How well do first-principles methods describe C5H3N2S2 (P21)?

Volume: calculated: r2SCAN+rVV10 11.57 Å³/atom | lab: 12.43 Å³/atom (296 K, diffraction)